Ta2VC3 in Immm by rSCAN (remark: doubtful: it includes the strain energy of another functional's geometry) → formation energy per atom -0.66 eV/atom
MgCaO2 in R-3m by DFT-PBE → calculated band gap Eg 4.44 eV
LaLuSi2O7 in C2, Al substituting for Si, 25% Al by DFT (LDA) → M_tot per cell 0.905 μ_B, largest single-site spin moment (m_max) 0.135 μ_B
Bi3SbTe6 in Pm, sheet, 1 layer by HSE06@PBE → conduction band minimum below the vacuum level 4.07 eV
Sr2Pd4As2SbP in P4mm by DFT-PBE → lattice constant a 4.427 Å, c-axis length 10.57 Å
fluorite-type PtAl2 in Fm-3m, (111) surface, 13.6 Å film by MEAM (force field) → surface energy per unit area 0.56 J m-2
ZrSSe in R3m, sheet, 2 layers by PBE+D3(BJ) → cleavage energy Ecl 0.44 J m-2
gamma-MoC in P-6m2 by MACE-MPA-0 (machine-learned potential) → formation energy per atom -0.08 eV/atom; vs observed: formation enthalpy = -8.4 kJ/mol (simple hexagonal, 298 K)
tetragonal TaTiRu₂ (1 1 0) surface in P4/mmm, tetragonal, 6.5 Å film by DFT-PBEsol → E_vac − EF 4.68 eV
monoclinic aluminum niobate (1 0 0) surface, 17.4 Å film by DFT-PBEsol → surface energy per unit area 1.48 J m-2
cubic potassium hexafluorosilicate (1 1 0) surface in Fm3̄m, cubic, 8.6 Å film by HSE06@PBE → calculated smallest direct gap 8.884 eV; vs observed: bulk K2SiF6 (Fm-3m): optical gap = 9.6 eV (powder, 7.3 K, exciton peak in synchrotron VUV luminescence excitation spectrum)
CuZnS2 in P-4m2 by DFT-PBE → density of states within about 0.4 eV of the Fermi energy 0.590 states/eV per atom, Hill shear modulus 22.15 GPa, VRH Young's modulus 60.46 GPa, elastic tensor component C11 106.9 GPa, elastic tensor component C12 47.15 GPa, elastic tensor component C13 66.52 GPa
triclinic In₂Ga₃AsN₄ in P1, triclinic by PET-MAD-S 1.6 (machine-learned potential) → bulk modulus K 133 GPa
ThOSe in P4/nmm, (100) surface, 4.0 Å film by r2SCAN+rVV10 (remark: doubtful: it includes the strain energy of another functional's geometry) → surface energy per unit area 0.78 J m-2
tetragonal Ni₃Fe (1 0 0) surface in I4/mmm, tetragonal, 7.0 Å film by PW91 → E_vac − EF 4.46 eV
calcite-type gallium borate in R3̄c, rhombohedral, neutral Liᵢ center, 40-atom cell, from the pure elements by DFT (LDA) (remark: doubtful: it includes the strain energy of another functional's geometry) → E_form 1.16 eV
tetragonal zirconium oxysulfide (1 0 0) surface, 7.2 Å film by DFT (r2SCAN) → conduction band minimum below the vacuum level 3.93 eV
trigonal Zn₃SSe₂ in P3m1, trigonal, As_Se center (site 1 of 2), 1 in 8 by r2SCAN0 (remark: doubtful) → M_tot per cell 0.000 μ_B, largest single-site spin moment (m_max) 0.000 μ_B
rhombohedral CaSiGe in R3m, rhombohedral by DFT-PBEsol → elastic tensor component C13 25.88 GPa, elastic tensor component C33 125.8 GPa, elastic tensor component C44 43.64 GPa, isotropic Poisson ratio (VRH) 0.204, vL (polycrystal) 5.916 km s⁻¹, polycrystalline shear wave velocity 3.609 km s⁻¹
rhombohedral InAlSbBi in R3m, rhombohedral by PBE+D3(BJ) → formation energy per atom 0.04 eV/atom
orthorhombic Co₂NiSi₆ (1 0 0) surface in Immm, orthorhombic, 5.7 Å film by DFT-PBE → density of states within about 0.2 eV of the Fermi energy 0.494 states/eV per atom
tetragonal LiCoAs (1 0 0) surface in P4/nmm, tetragonal, 9.4 Å film by DFT-PBE → density of states within about 0.2 eV of the Fermi energy 0.674 states/eV per atom
wurtzite AlAs in P63mc, (10-10) surface, 10.4 Å film by SevenNet-0+D3(BJ) (machine-learned potential) → surface energy per unit area 0.77 J m-2
H4FeMnO4 in P2/m, sheet, 2 layers by hybrid DFT (HSE06) (remark: not the ground state) → net magnetic moment μ 0.90 μ_B/atom